| crystal | symmetry | case | method | remark | result | lab value |
|---|---|---|---|---|---|---|
| ReWTaAsP2 | No. 8 | - | PBE | - | electronic density of states near the Fermi level (within about 0.4 eV) 0.494 states/eV per atom | - |
| ordered TiSi0.5Ge0.5 | No. 11 | +1% biaxial strain in (001), no Poisson relaxation | PBEsol | - | electronic density of states near the Fermi level (within about 0.4 eV) 0.465 states/eV per atom; E_strain 3.319 meV/atom; mean in-plane stress (negative in compression) 3.394 GPa | - |
| iron cobalt boride (FeCoB) | No. 38 | - | PBE | - | electronic density of states near the Fermi level (within about 0.4 eV) 0.885 states/eV per atom; near-EF spin polarization -36.42 %; largest atomic spin magnetic moment 2.170 μ_B | - |
| hafnium cobalt germanide (Hf4Co7Ge6) | No. 229 | (110)-plane biaxial strain: +1.2% | r²SCAN | doubtful: the average over energy may be far from the value at the Fermi level itself, and can even change the other way | electronic density of states near the Fermi level (within about 0.4 eV) 0.403 states/eV per atom | - |
| WTiO4 | Pmn21 | at 4 GPa | LAK | - | electronic density of states near the Fermi level (within about 0.4 eV) 0.415 states/eV per atom | - |
| SnSi5C3Ge3 | No. 156 | - | GFN1-xTB (tight binding) | - | electronic density of states near the Fermi level (within about 0.4 eV) 0.105 states/eV per atom | - |
| gold manganese antimonide (AuMnSb) | No. 119 | - | r²SCAN | - | electronic density of states near the Fermi level (within about 0.4 eV) 0.140 states/eV per atom; largest atomic spin magnetic moment 4.360 μ_B | AuMnSb (F-43m): ordered moment 4.2 μB (for Mn) |
| NbZrGe2S8 | No. 71 | - | PBEsol | - | electronic density of states near the Fermi level (within about 0.4 eV) 0.282 states/eV per atom | - |
| intermetallic AuAg2CuIn12 | No. 25 | (100)-plane biaxial strain: -0.8% | r²SCAN | - | electronic density of states near the Fermi level (within about 0.4 eV) 0.321 states/eV per atom; mean in-plane stress (negative in compression) -0.556 GPa | - |
| CdSe | Fm-3m | started as Pmmn | PBE+D3(BJ) | doubtful | electronic density of states near the Fermi level (within about 0.4 eV) 0.168 states/eV per atom | - |
| PdPt3Ni4Si8 | Pm | - | r²SCAN | - | electronic density of states near the Fermi level (within about 0.4 eV) 0.265 states/eV per atom | - |
| titanium tungsten aluminum carbide (TiWAlC) | No. 187 | ordering with P-6m2 symmetry, 33% of pairs unlike | PBE | - | electronic density of states near the Fermi level (within about 0.4 eV) 0.476 states/eV per atom | - |